DFT results

Crystal	Space group	Case	Functional	Remark	Result	measured
Sr3(BO3)As	P63/mmc, No. 194	-	DFT (r2SCAN)	-	highest principal lattice thermal conductivity (LTC) at 300 K from an r2SCAN phonon BTE calculation 2.96 W/(m·K)	-
MnNiAs	Pnma	-	DFT (r2SCAN)	-	atomic volume 14 Å3/atom	-
PdCd	P4/mmm, No. 123	-	r2SCAN+rVV10	-	atomic volume 17 Å3/atom	volume 16.64 Å³/atom (diffraction)
Zn2SnGeAs4	I-4, No. 82	-	DFT (r2SCAN)	-	aa component of the lattice thermal conductivity tensor at 300 K (BTE with r2SCAN force constants) 15.52 W/(m·K); b-axis κl at T = 300 K obtained by solving the BTE with the r²SCAN functional 15.52 W/(m·K); c-axis lattice thermal conductivity at 300 K from the Boltzmann transport equation with r2SCAN 16.24 W/(m·K); r2SCAN BTE mean free path Λ50 at 50% thermal conductivity accumulation at 300 K 219.9 nm; lattice contribution to the thermal conductivity at 300 K (directional average, single isotope per element, r2SCAN + BTE) 16.15 W/(m·K); proportion of heat-carrying phonon scattering due to four-phonon interactions in an r2SCAN BTE calculation at 300 K 8.3 %	-
MgBeGe2As4	I-4, No. 82	-	G0W0 with spin-orbit coupling	-	calculated electronic band gap 1.4 eV	-
AgCdAlTe3	Cc, No. 9	-	an optimally tuned hybrid (PBE-based, with a spin-orbit correction)	-	calculated band gap indirectness (E_dir − Eg) from the optimally tuned hybrid 0.00 eV	-
MgCd2Se3	Imm2, No. 44	-	Boltzmann equation in r2SCAN+rVV10	-	Wigner coherence term as a fraction of the total lattice thermal conductivity at 300 K (r2SCAN, Boltzmann transport) 1.63 %; κL,max/κL,min at 300 K (r2SCAN, BTE) 1.35; smallest eigenvalue of the κL tensor at 300 K (r2SCAN-BTE) 4.18 W/(m·K); r2SCAN Boltzmann-equation mean phonon linewidth relative to frequency at 300 K 1.76 %; orientation-averaged phonon thermal conductivity at 300 K from r²SCAN Boltzmann transport calculations 4.94 W/(m·K)	-
BiIrSe	P213, No. 198	-	hybrid DFT (HSE06)	-	calculated electronic band gap 1.2 eV	-
LiInSe2	Pna21	-	r2SCANh	without LO-TO splitting	highest Γ-point phonon frequency 346 cm-1	-
Hf3NiO	Cmcm, No. 63	-	DFT (r2SCAN)	-	magnetic moment 0.0 μB/atom	-
Li2CoO2F	P-3m1, No. 164	(10-14) face, spin-unpolarized	r2SCAN+U	-	surface energy σ 1.1 J m⁻²	-
NbVCr	Imma, No. 74	(121) face	DFT (r2SCAN)	-	surface energy σ 2.8 J m⁻²	-